DFT results

Q: What does r²SCAN give for W2ZrSi2 (P4/mbm)?
A: The atomic volume is 15.6 Å³/atom.

Task: estimate the DFT-LDA result for SnAlPt (F-43m).
Answer: atomic volume 19.1 Å³/atom

Task: estimate the SCAN result for Ba2AuAs (R-3m) (remark: doubtful: it includes the strain energy of another functional's geometry).
Answer: formation energy per atom -1.09 eV atom⁻¹

Q: What does r2SCAN+rVV10 give for Sn2S3 (P-3m1)?
A: The near-Fermi-level density of states (DOS, window half-width ≈ 0.2 eV) is 0.264 states/eV per atom.

Task: estimate the HSE result for Cu2HgSnS4 (I-42m) (-2.4% uniaxial strain along [100], other dimensions held).
Answer: calculated band gap E_g 0.88 eV
Experiment gives unstrained Cu2HgSnS4 (I-42m) an optical gap of 0.9 eV (at an unstated temperature).

Q: What does HSE give for Ir2Ag5 (C2/m)?
A: The atomic volume is 16.7 Å³/atom.

Task: estimate the HSE result for SnSi3C2Ge2 (Pmm2).
Answer: atomic volume 16.3 Å³/atom

Task: estimate the HSE result for GaAgPdPt (P4mm) (remark: doubtful: it includes the strain energy of another functional's geometry).
Answer: formation energy per atom -0.56 eV atom⁻¹

Task: estimate the optPBE-vdW result for Mg3Cd2STe4 (R3m).
Answer: m_h* (harmonic average over directions) 0.360 mₑ

Task: estimate the GGA-PBEsol result for BiLaLi2S4 (P2/m).
Answer: average electron effective mass 0.39 mₑ

Q: What does vdW-DF2 give for hcp iron (P6_3/mmc) (shear strain of +0.75% between the [0001] and [1-100] directions)?
A: The minimum optical phonon frequency ω_min at the Γ point (imaginary modes negative) is 216.0 cm⁻¹.

Q: What does PET-OMat-S (machine-learned potential) give for Hg4CdSe2Te3 (Imm2) (+1% biaxial strain in the (010) plane, other dimensions held)?
A: The minimum optical phonon frequency ω_min at the Γ point (imaginary modes negative) is 22.04 cm⁻¹.